First-principles data

formula, space group, system, method, remark, result, experimental value
La2ZrTiSi2, P-4m2, -, HSEsol, -, theoretical band-gap energy 0.00 eV, -
TiPd2Sn, I4/mmm, -, r²SCAN, -, a 4.303 angstrom; length of lattice vector c 7.124 angstrom; density 9.554 g/cc; avg. NN distance rNN 2.793 angstrom; shortest nearest-neighbor distance 2.793 angstrom, "a = 4.588, c = 6.045 Å (polycrystal, low-temperature powder XRD)"
Ca2AuO2Br, R-3m, "(11-20) surface, 9.4 Å film", HISS+SOC, -, theoretical minimum direct energy gap 3.664 eV, -
Sc2AsSb, R-3m, "tellurium-for-antimony substitution (TeSb), 1 out of 7", mTASK, -, density of states N(E) averaged over approximately EF ± 0.4 eV 0.146 states/eV per atom, -
Ga2ZnCu2Se3S2, Cm, -, LDA, -, average electron effective mass 0.07 m0, -
Cd2MgSSe2(010) surface, Cmc21, slab thickness = 3.6 Å, PBEsol+D3, -, electron affinity 3.64 eV, -
In6N2P3Sb, Pm, "neutral indium antisite on the phosphorus site (InP) (site 1 of 3), 24 atoms per supercell, pure elements as reference", r²SCAN, -, E_form 2.60 eV, -
Ti3VAl2C2, P-3m1, "Ta substituting for Ti (site 3 of 3), 5.56% Ta", mBEEF, -, density of states N(E) averaged over approximately EF ± 0.4 eV 0.421 states/eV per atom, -
La3Pt2In3, P-62m, "(10-10) surface, 6.7 Å film", AM05, doubtful: it includes the strain energy of another functional's geometry, surface formation energy 1.27 J m-2, -
Sr2NF, Fd-3m, -, HSE06, -, theoretical minimum direct energy gap 2.488 eV, -
AlPd6La2(10-10) surface, P-3m1, slab thickness = 5.0 Å, r²SCAN, -, theoretical band-gap energy 0.00 eV, -
RhCoAs2(010) surface, P21/m, slab thickness = 3.5 Å, HSEsol, doubtful, theoretical band-gap energy 0.28 eV, -
TiCr2NiO6, R3, "niobium-for-titanium substitution (NbTi), 1 out of 4", HSE06, doubtful: it includes the strain energy of another functional's geometry, ΔE_sub 2.47 eV, -
AlIrBaO6, P312, -, HSE06, doubtful: it includes the strain energy of another functional's geometry, E_form -1.71 eV/atom, -
Zn2PdAg3Mg2, Fmmm, -, r²SCAN, -, B0 95 GPa, -
Ga3In2P2Sb3, Cm, "cadmium-for-indium substitution (CdIn) (next to 2 P and 2 Sb), 1 out of 6", r2SCAN+D3(BJ), -, theoretical largest spacing between adjacent energy levels near the Fermi level 0.252 eV; theoretical occupied-unoccupied gap 0.000 eV, -